PBEsol gives In₈O₈Te₃S (space group No. 123) a formation energy of -0.96 eV per atom.
PET-OMat-S (machine-learned potential) gives Ti2Ge3 (space group C2/m) a formation energy of -0.41 eV per atom.
PET-OMat-S (machine-learned potential) predicts that silver indium diselenide (space group No. 38) has a formation energy of -0.36 eV per atom. Experimentally, AgInSe2 (I-42d) has a formation enthalpy of -241.8 kJ/mol.
r2SCAN predicts that Pb2ZnSSe2 (space group I4mm) has a formation energy of -0.58 eV per atom.
mBEEF predicts that NaCuHgSiS₄ (space group No. 82) has a formation energy of -0.65 eV per atom.
PET-MAD-S 1.6 (machine-learned potential) predicts that K2PbSnGeS4 (space group Cm) has a formation energy of -0.83 eV per atom.
RPA@r2SCAN predicts that palladium(II) selenide (space group No. 166) has a formation energy of -0.20 eV per atom.
r2SCAN predicts that BaBi₂Se₆ (space group No. 162) has a formation energy of -0.52 eV per atom.
r2SCAN gives U₂Pt₂Sn (space group No. 127) (remark: doubtful: it includes the strain energy of another functional's geometry) a formation energy of -0.80 eV per atom.
LDA gives B2 TaRu (space group No. 221) a formation energy of -0.24 eV per atom.
LDA gives Zr₂As₂Te (space group No. 71) (remark: doubtful: it includes the strain energy of another functional's geometry) a formation energy of -0.79 eV per atom.
r2SCAN+rVV10 predicts that Au₂RuBr₆ (space group No. 148) has a formation energy of -0.35 eV per atom.
mBEEF gives LaAu2ZnIn (space group P4/nmm) (remark: doubtful: it includes the strain energy of another functional's geometry) a formation energy of -0.68 eV per atom.
MACE-MPA-0 (machine-learned potential) predicts that W₃Mo₄ (space group No. 139) has a formation energy of 0.00 eV per atom.
PBEsol predicts that K3NaAu2Sb2 (space group Pm) has a formation energy of -0.45 eV per atom.
LDA gives Mg3ZnS2Se2 (space group P3m1) (remark: doubtful: it includes the strain energy of another functional's geometry) a formation energy of -1.19 eV per atom.
r2SCAN+rVV10 predicts that InBNP (space group No. 12) has a formation energy of -0.24 eV per atom.
MS-PBEl predicts that Fe₃Pb (space group No. 194) (remark: doubtful: it includes the strain energy of another functional's geometry) has a formation energy of 0.21 eV per atom.
optB86b-vdW predicts that La₂AgHg (space group No. 225) has a formation energy of -0.41 eV per atom.
LDA gives PuIn₃ (space group No. 123) (remark: not the ground state; doubtful: it includes the strain energy of another functional's geometry) a formation energy of -0.25 eV per atom.
LDA predicts that MoCu (space group Pmma) (remark: doubtful: it includes the strain energy of another functional's geometry) has a formation energy of 0.24 eV per atom.
HSE06+D3(BJ) predicts that As2OS2 (space group P4/nmm) has a formation energy of -0.32 eV per atom.
r2SCAN predicts that rutile-type palladium(II) fluoride (started as Pnnm) has a formation energy of -1.26 eV per atom. In experiments on PdF2 (P42/mnm), the formation enthalpy is -495 kJ/mol (at 298 K, by solution calorimetry).
RPA@r2SCAN predicts that Ta2SiC (space group P63/mmc) has a formation energy of -0.58 eV per atom.
SevenNet-l3i5 (machine-learned potential) gives MnTl12 (space group Im-3) a formation energy of 0.12 eV per atom.
SevenNet-0 (machine-learned potential) predicts that Hg₂ZnSe₂Te (space group No. 119) has a formation energy of -0.35 eV per atom.
HSE06 predicts that Mn₆NiAs₂ (space group No. 189) (remark: doubtful) has a formation energy of -0.25 eV per atom.
HSE06 predicts that Cu3In (space group Fm-3m) has a formation energy of -0.04 eV per atom.
MACE-MPA-0 (machine-learned potential) predicts that Rh₂CuAl (space group No. 10) has a formation energy of -0.40 eV per atom.
TM predicts that PtTaS₂Se₂ (space group No. 12) (remark: doubtful: it includes the strain energy of another functional's geometry) has a formation energy of -0.57 eV per atom.
PBEsol gives PuS (space group Pm-3m) a formation energy of -1.68 eV per atom. As measured, PuS (Fm-3m) has a formation enthalpy of -105 kcal/mol, or -2.2766 eV/atom (298 K).
r2SCAN gives Co7GeSi6 (space group P4/mmm) (remark: doubtful: it includes the strain energy of another functional's geometry) a formation energy of -0.29 eV per atom.